Computed values

PBEsol predicts that Ga8P3As5 (P2) (-1.5% uniaxial strain along [100]) has an atomic volume of 21.5 A^3/atom.

r²SCAN+rVV10 predicts that CuAuSn6Bi2 (C2) has an atomic volume of 25.4 A^3/atom.

r²SCAN predicts that ordered Mg0.25Cd0.75O (Amm2) has an atomic volume of 15.9 A^3/atom.

PET-MAD-S 1.6 (machine-learned potential) predicts that Zn4TeO7 (F-43m) has an atomic volume of 13.1 A^3/atom.

PBE predicts that Li3SbNi2O6 (C2/c) has an atomic volume of 9.9 A^3/atom. Experimentally, Li3SbNi2O6 (C2/m) has a volume of 9.40 Å³/atom (298 K, diffraction).

AM05 gives MoSn2 (P6222) an atomic volume of 19.0 A^3/atom.

PBE gives Ba3TaTi2O9 (P4/mmm) an atomic volume of 13.6 A^3/atom.

PBE+D3(BJ) gives HfSnCl6 (P312) (at a pressure of 3 GPa) an atomic volume of 25.4 A^3/atom.